Calculated properties

compound, space group, case, theory, remark, result, expt.
Sr2LuRuO6, P2_1/c, -, r2SCAN, -, ΔE_f -2.75 eV/atom, -
Ca10(PO4)6Se, P-3, -, r2SCAN, -, mean atomic volume 13.0 Å³ per atom, volume 13.04 Å³/atom (diffraction)
BiSc2O2, I4/mmm, -, r2SCAN, -, G-modulus 36 GPa; Young's modulus of elasticity 94 GPa, -
orthorhombic perovskite cesium calcium iodide, -, -, r2SCAN, -, ΔE_f -1.86 eV/atom, -
Mn3Ga2Al, Cmmm, (151) face, r2SCAN, -, E_vac − E_F 4.43 eV, -
Gd3RuO7, Cmcm, -, r2SCAN, -, calculated E_gap 1.11 eV, -
Co2PS3, P2_1, (001) face, r2SCAN, -, surface formation energy 0.59 J m⁻², -
Ca2CoRu3B4, C2, -, r2SCAN, not an altermagnet, current spin polarization P (maximized over direction) 0.00 %; maximal altermagnetic spin-splitting energy 0.00 eV; mean altermagnetic band splitting 0.000 eV, -
Y2CSe, R-3m, -, r2SCAN, -, G-modulus 73 GPa; Young's modulus of elasticity 178 GPa, -
Tl3PaF8, Pm-3m, -, r2SCAN, -, volumetric mass density 7.14 g/cm3; energy relative to the most stable decomposition products 7 meV per atom; atomisation energy per atom 4.68 eV/atom, -
Zr3TaGa2N2, P3m1, -, r2SCAN, -, volumetric mass density 8.34 g/cm3; energy relative to the most stable decomposition products 155 meV per atom; atomisation energy per atom 6.14 eV/atom; density of states at the Fermi level 0.43 per eV per atom, -
NbTe4, P4/mcc, (100) surface, r²SCAN+rVV10, -, E_vac − E_F 4.86 eV, -
MAX-phase Mn2GaC, -, -, r2SCAN, -, mean atomic volume 11.3 Å³ per atom, -
Na2Mg3F8, C2/m, -, r2SCAN, -, ΔE_f -3.55 eV/atom, -
indium nitride (InN), -, -, r²SCANh, -, ΔE_f -0.10 eV/atom, "formation enthalpy -4.2 kcal/mol, or -0.0911 eV/atom (298 K)"
Ti2Co3Sn2, R3m, (01-15) surface, r2SCAN, -, surface formation energy 1.91 J m⁻², -